DFT results

monoclinic Ti3B4 (C2/m), carbon atom occupying a boron lattice site (C_B) (3-fold site), 1 in 20; DFT (PBEsol); energy of substitution: 0.7 eV
monoclinic VPdTe4 (Cm), two-dimensional crystal, 1 layer; optB86b-vdW (remark: doubtful); workfunction: 4.8 eV
orthorhombic ordered Mg0.25Cd0.75Te (Amm2), copper atom occupying a cadmium lattice site (Cu_Cd) (site 1 of 2), 1 in 12; r²SCAN+D4; energy of substitution: 1.6 eV
(1 0 1)-oriented tetragonal Rb2TeBr4I2 surface (I4/m), 19.1 Å film; BEEF-vdW; electron affinity: 4.1 eV
Ti5TaCo6, (010)-oriented film, about 12 Å thick ({110} on the underlying cubic axes), with Ni for the outermost Co; BLYP; electronic density of states near the Fermi level (within about 0.2 eV): 1.260 states/eV per atom; near-E_F spin polarization: -0.10 %
rhombohedral NaGeP (R3m), neutral phosphorus vacancy (V_P), 48-atom cell; DFT-LDA (remark: doubtful); net μ_spin per cell: 0.497 μB; maximum local spin moment: 0.088 μB
monoclinic TlCl2Br (Cm), two-dimensional crystal, 2 layers; rVV10; calculated band-gap energy: 1.4 eV
MgPdGa (Pnma); r2SCAN meta-GGA; volume: 16 Å^3/atom
monoclinic Rb2PdHg2Cl8 (C2/m), neutral palladium-on-mercury antisite defect (Pd_Hg), 26-atom cell, from the pure elements; MACE-MPA-0+D3(BJ) (machine-learned potential); defect formation energy: 1.0 eV
(1 1 0)-oriented tetragonal WPd2Ag surface (P4/mmm), 3.9 Å film; HSE06 hybrid DFT; workfunction: 4.6 eV
monoclinic Pd5Ag7Sn3Sb (Pm); HSE06 hybrid DFT; electronic density of states near the Fermi level (within about 0.4 eV): 0.315 states/eV per atom
cubic ZrCu2Ga (Fm-3m), aluminum atom occupying a gallium lattice site (Al_Ga), 1 in 8; r2SCAN meta-GGA; energy of substitution: -0.3 eV
orthorhombic GaAlS3 (Pnma); PET-OMat-S (machine-learned potential); formation energy: -0.9 eV per atom
tetragonal CaLaCo4P4 (P4/mmm), neutral calcium vacancy (V_Ca), 40-atom cell, from the pure elements; r²SCAN+rVV10 (remark: doubtful: it includes the strain energy of another functional's geometry); defect formation energy: 3.6 eV
L12 CrPd3, neutral hydrogen interstitial (H_i), 32-atom cell, Cr-rich; SOGGA (remark: doubtful: it includes the strain energy of another functional's geometry); defect formation energy: -0.2 eV
A15 V3Au, cobalt atom occupying a gold lattice site (Co_Au), 1 in 8; rev-vdW-DF2; electronic density of states near the Fermi level (within about 0.4 eV): 1.405 states/eV per atom
tetragonal MgMo2Ni2Rh (I4mm); r2SCAN meta-GGA; electronic density of states near the Fermi level (within about 0.4 eV): 0.692 states/eV per atom
orthorhombic TiB (Pnma), lead atom occupying a titanium lattice site (Pb_Ti), 12.5% Pb; HSE06 hybrid DFT; electronic density of states near the Fermi level (within about 0.4 eV): 0.327 states/eV per atom
orthorhombic La2CuO4 (Cmce), sulfur atom occupying an oxygen lattice site (S_O) (6-fold site), 1 in 16; MVS; electronic density of states near the Fermi level (within about 0.4 eV): 0.146 states/eV per atom
hexagonal SrAuP (P-6m2), silver atom occupying a strontium lattice site (Ag_Sr) (site 1 of 2), 1 in 12; PET-OMat-S (machine-learned potential); energy of substitution: 3.1 eV
monoclinic PtS2Cl2 (C2/m), two-dimensional crystal, 3 layers; r²SCAN+rVV10; electron affinity: 6.2 eV
monoclinic In3Al2NP4 (Cm), neutral hydrogen interstitial (H_i), 30-atom cell; r2SCAN meta-GGA; net μ_spin per cell: 1 μB; maximum local spin moment: 0.092 μB
monoclinic Al5GaSe6 (Cm); HSE06+D3; mass density: 3.726 g cm⁻³; average nearest-neighbor distance ⟨d_NN⟩: 2.434 Å; lattice parameter a: 19.42 Å; b lattice parameter: 3.738 Å; unit-cell edge length c: 8.607 Å; cell angle beta (conventional cell): 104.5 degrees
fergusonite LaNbO4, zinc atom occupying a niobium lattice site (Zn_Nb), 1 in 4; DD-RSH-CAM (remark: doubtful); calculated widest gap in the density of states around E_F: 2.198 eV [measured: LaNbO4 (C2/c): optical gap 4.35 eV (from a fit that allows for excitons, at an unstated temperature, by diffuse reflectance, on a powder)]
cubic MnCo3Se4 (P-43m), chromium atom occupying a manganese lattice site (Cr_Mn), 1 in 4; DFT-LDA; electronic density of states near the Fermi level (within about 0.4 eV): 0.892 states/eV per atom; near-E_F spin polarization: -1.43 %; net μ_spin per cell: 6.381 μB; maximum local spin moment: 1.753 μB
Cd5S2Se3 (R3m), (11-20) surface, 6.3 Å film; DFT (PBEsol); electron affinity: 4.1 eV
tetragonal LiGaI4 (I-4), mercury atom occupying a gallium lattice site (Hg_Ga), 1 in 5; HSE06 hybrid DFT; lattice parameter a: 6.889 Å; unit-cell edge length c: 11.03 Å; mean distance between the dopant and its 4 nearest neighbours: 2.781 Å; relative change in volume per atom: 1.531 %
tetragonal Y2Pd3AgAl4 (P-4m2), neutral palladium vacancy (V_Pd) (4-fold site), 30-atom cell; LAK; electronic density of states near the Fermi level (within about 0.4 eV): 0.571 states/eV per atom
(11-20)-oriented trigonal Ca2SnTe3 surface (P-3m1), 13.4 Å film; r²SCAN+SOC (remark: doubtful: it includes the strain energy of another functional's geometry); surface energy σ: 0.5 J/m2
(1 0 0)-oriented orthorhombic MoCo3 surface (Pmmn), 6.0 Å film; PBEsol+DMFT; calculated band-gap energy: 0.0 eV
(0 0 1)-oriented monoclinic BaTiO3 surface (C2/m), 12.1 Å film; HISS+SOC; calculated band-gap energy: 5.8 eV [measured: bulk BaTiO3 (tetragonal perovskite): band gap 3.2 eV (approximate value)]
orthorhombic OsGa2 (Fddd); r2SCAN meta-GGA; lattice parameter a: 4.718 Å; b lattice parameter: 8.257 Å; unit-cell edge length c: 8.706 Å